First-principles data

According to HSE, HfTeO5 in C2/c has a calculated band gap of 3.9 eV.
According to HSE, Mg2SbN3 in No. 44 has a calculated band gap of 2.0 eV.
At the r2SCAN+U level, Ti2VO4 in No. 43 shows a calculated band gap of 0.6 eV.
At the GW (G0W0@r2SCAN) level, Li2O (lithium oxide) in No. 225 shows a calculated band gap of 8.2 eV. Measurements on it find a band gap of 8.0 eV.
According to HSE, Ba2SrWO6 in R-3 has a calculated band gap of 4.5 eV.
According to HSE, Ba3ReN3 in No. 176 has a calculated band gap of 0.0 eV.
At the HSE level, KHg2NbMo2Te2Se4 in No. 8 shows a calculated band gap of 1.0 eV.
According to G0W0 with spin-orbit coupling, HgIn2Te4 in No. 19 has a calculated band gap of 1.1 eV. Measurements on HgIn2Te4 (phase not stated) find a band gap of 0.86 eV (298 K, defect chalcopyrite structure uncertain).
According to HSE, Hf(CN2)2 (hafnium carbodiimide) in No. 60 has a calculated band gap of 3.9 eV.
According to HSE, Cs2AgNbSe4 in Fddd has a calculated band gap of 2.7 eV.
According to revTPSS, PaNbO5 in No. 62 has a calculated band gap of 2.5 eV.
According to HSE, Sr2TeF2 in No. 139 has a calculated band gap of 3.1 eV.
According to HSE, AlAsS in No. 198 has a calculated band gap of 2.0 eV.
According to HSE, ScHf2Ir2PtSnBiTe in No. 44 has a calculated band gap of 0.4 eV.
At the HSE level, CuGaF4 in No. 14 shows a calculated band gap of 2.8 eV.
According to PBE0, NaScTi2O6 in No. 149 has a calculated band gap of 5.5 eV.
According to r2SCAN+rVV10, Zr2S3 in No. 148 has a calculated band gap of 0.0 eV.
According to HSE06 with spin-orbit coupling, rock-salt tin monoselenide has a calculated band gap of 0.2 eV. Measurements on SnSe (Pnma) find a band gap of 0.9 eV (indirect).
According to HSE, BeAl9BO16 in No. 160 has a calculated band gap of 7.0 eV.
According to r2SCAN+U, CuMg4O5 in No. 87 has a calculated band gap of 1.4 eV.
At the HSE level, Li2BeSiS4 in No. 112 shows a calculated band gap of 3.6 eV.
At the HSE level, NaTaWSi4O14 in No. 7 shows a calculated band gap of 4.4 eV.
According to HSE, BaSnGeSbAs in P42 has a calculated band gap of 0.4 eV.
According to HSE, NaAlGe5 in No. 1 has a calculated band gap of 0.8 eV.
At the G0W0 with spin-orbit coupling level, TlLa2VMo2O12 in No. 125 shows a calculated band gap of 4.3 eV.
According to HSE, Zn4NiS5 in No. 5 has a calculated band gap of 2.1 eV.
At the r²SCAN level, AcMgAl3 in I-4m2 shows a calculated band gap of 0.0 eV.
According to DD-r2SCANH with spin-orbit coupling, CsGa3Se5 in P21/c has a calculated band gap of 3.6 eV.
According to HSE, ordered SiTe0.5S1.5 in No. 5 has a calculated band gap of 3.0 eV.
At the DD-r2SCANH level, SmHgW2O8 in No. 2 (remark: 4f levels left out) shows a calculated band gap of 4.8 eV.
According to GW (G0W0@r2SCAN), sinoite (disilicon dinitride oxide) has a calculated band gap of 7.6 eV.
At the HSE level, Zn2AuInTe4 in Pmn21 shows a calculated band gap of 1.1 eV.